{"compound": "MgY2In", "space_group": "Immm", "method": "r2SCAN", "lattice constant a [Å]": 5.317, "lattice constant b [Å]": 5.318, "lattice constant c [Å]": 7.521, "density [g/cm³]": 4.950, "mean distance to the nearest neighbour [Å]": 3.256, "mean distance from In to its 8 nearest neighbours [Å]": 3.256}
{"compound": "Ga2PAs", "space_group": "P3m1", "method": "HSE06", "lattice constant a [Å]": 3.929, "lattice constant c [Å]": 19.43, "density [g/cm³]": 4.706, "mean distance to the nearest neighbour [Å]": 2.398}
{"compound": "Cd5SSe3Te", "space_group": "R3m", "system": "under 4 GPa", "method": "HSE06", "lattice constant a [Å]": 4.262, "lattice constant c [Å]": 52.36, "density [g/cm³]": 5.797, "mean distance to the nearest neighbour [Å]": 2.586, "shortest distance from Cd to its first shell of neighbours [Å]": 2.486, "longest distance from Cd to its first shell of neighbours [Å]": 2.760}
{"compound": "CdP2", "space_group": "Pna21", "system": "-0.5% uniaxial strain along [010]", "method": "r2SCAN", "lattice constant a [Å]": 9.949, "lattice constant b [Å]": 5.405, "lattice constant c [Å]": 5.210, "density [g/cm³]": 4.134, "mean distance to the nearest neighbour [Å]": 2.299, "shortest distance from Cd to its first shell of neighbours [Å]": 2.552, "measured": "CdP2 (Pna21): a = 9.9, b = 5.408, c = 5.171 Å (diffraction, on the paper's own axes); unstrained CdP2 (α, Pna21): density = 4.19 g/cm³ (single crystal, directly measured density)"}
{"compound": "Sn3Se4Te2", "space_group": "P3m1", "system": "under 2 GPa", "method": "r2SCAN+D3(BJ)", "lattice constant a [Å]": 3.886, "lattice constant c [Å]": 18.33, "density [g/cm³]": 6.420, "mean distance to the nearest neighbour [Å]": 2.761, "shortest distance from Sn to its first shell of neighbours [Å]": 2.720, "longest distance from Sn to its first shell of neighbours [Å]": 2.884}
{"compound": "SnGe", "space_group": "R-3m", "system": "under 2 GPa", "method": "r2SCAN", "lattice constant a [Å]": 4.279, "lattice constant c [Å]": 21.27, "density [g/cm³]": 5.653, "mean distance to the nearest neighbour [Å]": 2.594, "shortest distance from Sn to its first shell of neighbours [Å]": 2.620, "longest distance from Sn to its first shell of neighbours [Å]": 2.726}
{"compound": "Ag2ZnPbTe4", "space_group": "I-42m", "system": "under 1 GPa", "method": "r2SCAN", "lattice constant a [Å]": 6.333, "lattice constant c [Å]": 12.88, "density [g/cm³]": 6.422, "mean distance to the nearest neighbour [Å]": 2.701, "shortest distance from Ag to its first shell of neighbours [Å]": 2.743, "longest distance from Ag to its first shell of neighbours [Å]": 2.743}
{"compound": "perovskite LaInO3", "system": "under uniaxial strain of -1.5% in the [100] direction", "method": "r2SCAN", "lattice constant a [Å]": 5.861, "lattice constant b [Å]": 8.294, "lattice constant c [Å]": 5.766, "density [g/cm³]": 7.150, "mean distance to the nearest neighbour [Å]": 2.207, "shortest distance from O to its first shell of neighbours [Å]": 2.155, "measured": "LaInO3 (Pnma): a = 5.938, b = 8.214, c = 5.723 Å (295 K, X-ray diffraction, on the paper's own axes)"}
{"compound": "Zr2SSe3", "space_group": "C2/m", "method": "r2SCAN+rVV10", "lattice constant a [Å]": 13.87, "lattice constant b [Å]": 3.760, "lattice constant c [Å]": 13.02, "density [g/cm³]": 4.987, "mean distance to the nearest neighbour [Å]": 2.634, "β of the conventional cell [°]": 117.7}
{"compound": "YPb2SbO6", "space_group": "C2/m", "method": "r2SCAN", "lattice constant a [Å]": 10.04, "lattice constant b [Å]": 5.854, "lattice constant c [Å]": 5.953, "density [g/cm³]": 8.348, "mean distance to the nearest neighbour [Å]": 2.131, "β of the conventional cell [°]": 124.9}
{"compound": "SrCaZn", "space_group": "P4/nmm", "method": "r2SCAN", "lattice constant a [Å]": 4.960, "lattice constant c [Å]": 8.488, "density [g/cm³]": 3.071, "mean distance to the nearest neighbour [Å]": 3.246}
{"compound": "Rh3Zn2Sb", "space_group": "P-3m1", "method": "r2SCAN", "lattice constant a [Å]": 4.343, "lattice constant c [Å]": 5.328, "density [g/cm³]": 10.71, "mean distance to the nearest neighbour [Å]": 2.590, "shortest distance from Sb to its first shell of neighbours [Å]": 2.647, "longest distance from Sb to its first shell of neighbours [Å]": 2.664}
{"compound": "MgBe2S3", "space_group": "Cc", "method": "r2SCAN", "lattice constant a [Å]": 6.265, "lattice constant b [Å]": 10.97, "lattice constant c [Å]": 6.206, "density [g/cm³]": 2.272, "mean distance to the nearest neighbour [Å]": 2.161, "β of the conventional cell [°]": 108.3}
{"compound": "BeZn4S5", "space_group": "I-4m2", "system": "-1.2% biaxial strain in the (001) plane", "method": "r2SCAN", "lattice constant a [Å]": 3.681, "lattice constant c [Å]": 26.98, "density [g/cm³]": 3.914, "mean distance to the nearest neighbour [Å]": 2.267, "shortest distance from Be to its first shell of neighbours [Å]": 2.162, "longest distance from Be to its first shell of neighbours [Å]": 2.162}
{"compound": "Mn6N", "space_group": "P-31m", "system": "+0.8% equibiaxial strain in (0001)", "method": "r2SCAN", "lattice constant a [Å]": 4.452, "lattice constant c [Å]": 4.035, "density [g/cm³]": 8.240, "mean distance to the nearest neighbour [Å]": 1.860, "shortest distance from N to its first shell of neighbours [Å]": 1.860, "longest distance from N to its first shell of neighbours [Å]": 1.860}
{"compound": "PtAu5", "space_group": "Cmmm", "method": "PBEsol", "lattice constant a [Å]": 4.124, "lattice constant b [Å]": 11.97, "lattice constant c [Å]": 4.045, "density [g/cm³]": 19.63, "mean distance to the nearest neighbour [Å]": 2.830}